At the PET-OMat-S (machine-learned potential) level, Ca2N2F (C2/c) shows a lowest zone-centre optic mode frequency (negative when imaginary) of 127.6 cm⁻¹. According to LDA, K<sub>2</sub>AlO<sub>2</sub>F (P-3m1, no. 164) has a computed energy band gap of 4.2 eV. At the LDA level, zinc-blende GaN (F-43m) shows a cell volume per atom of 11 Å3/atom. As measured, GaN (P63mc) has a volume of 11.52 Å³/atom (diffraction). At the HSE06 level, TiNi<sub>2</sub>Al<sub>9</sub> (P-1, no. 2) shows a formation energy from the elements of -0.2 eV per atom. According to SevenNet-0 (machine-learned potential), Cu<sub>2</sub>MnSiSe<sub>4</sub> (Fmm2, no. 42) has a Hill-averaged shear modulus G<sub>H</sub> of 15.64 GPa, a modulus of elasticity (Hill average) of 43.17 GPa, a highest Γ-point phonon frequency of the simulation cell of 367.1 cm⁻¹, a VRH Poisson's ratio of 0.381, a polycrystalline longitudinal sound velocity of 4.050 km/s and a polycrystalline transverse sound velocity of 1.778 km/s. At the PBEsol+DMFT level, cadmium metavanadate (C2/m, no. 12) shows a maximum long-time d-shell magnetic moment in the paramagnetic phase of 0.000 μ_B and a largest instantaneous d-shell magnetic moment of 1.469 μ_B. According to r2SCAN, ilmenite-type magnesium metasilicate (+0.75% [1-100] uniaxial strain) has a static dielectric constant ε<sub>0</sub> of 9. In the lab, unstrained MgSiO3 (phase not stated) shows a static permittivity of 6 (ceramic, at 1 MHz). At the PBEsol level, Rh3Si (I4/mcm) shows an incompressibility of 268 GPa. According to HSE12s, Ta<sub>2</sub>Pd (I4/mmm, no. 139) (remark: without LO-TO splitting) has a highest phonon wavenumber at q = 0 (without LO–TO splitting) of 176 cm⁻¹. According to HSE06, NaGaSiO<sub>4</sub> (I-4, no. 82) has an electron effective mass m* of 0.46 m_0. At the LDA level, TaIrCoNi (I-4m2, no. 119) shows a DOS within ~0.2 eV of E<sub>F</sub> of 1.240 states/eV per atom, an avg. Fermi velocity v<sub>F</sub> of 2.447 10⁵ m/s, a spin polarization around the Fermi energy of -31.83 % and a maximum site-projected spin moment of 0.617 μ_B. According to TPSS, TiTaMnIr (F-43m, no. 216) has a magnetization M of 0.0 μB/atom.